Computed values

| crystal | space group | case | functional | theoretical bandgap energy [eV] | measured |
|---|---|---|---|---|---|
| Rb₃S₂F | P4/mmm, no. 123 | - | HSE06 | 2.37 | - |
| Hf₂N₂Se | Immm, no. 71 | - | evGW0 | 3.37 | - |
| GeTeSe | P1̄, no. 2 | - | r2SCAN+rVV10 | 1.14 | - |
| Mn3Ru3Sn2Ge | P-62m | - | r2SCAN | 0.00 | - |
| Zn₂MnSnO₆ | P1̄, no. 2 | - | r2SCAN+U+rVV10 | 1.20 | - |
| BiTaO₄ | P1̄, no. 2 | - | G0W0 with spin-orbit coupling | 4.12 | band gap = 2.77 eV (powder, UV-visible diffuse reflectance) |
| KNaMoO₄ | Pnma, no. 62 | - | HSE06 | 6.36 | - |
| Al₂VO₄ | I4̄2d, no. 122 | - | HSE06 | 2.45 | - |
| AuSiNS | C2/c, no. 15 | - | r2SCAN | 1.89 | - |
| ZnInPTe | R3m, no. 160 | - | r2SCAN+rVV10 | 0.93 | - |
| Ba₄CaGd₃Y₄O₁₅ | Pm, no. 6 | - | HSE06 | 1.41 | - |
| Hf₄S₅ | Cm, no. 8 | spin-restricted | r2SCAN+rVV10 | 0.00 | - |
| CaLa | R-3m | no spin | r2SCAN | 0.00 | - |
| HfVO₃ | Pnma, no. 62 | - | r2SCAN+U | 1.35 | - |
| Cu₃GaSe₃ | Cm, no. 8 | - | HSE06 | 0.18 | - |
| SnCl2 | Fm-3m | - | r2SCAN | 3.01 | SnCl2 (Pnma): band gap = 3.9 eV (300 K, diffuse reflectance) |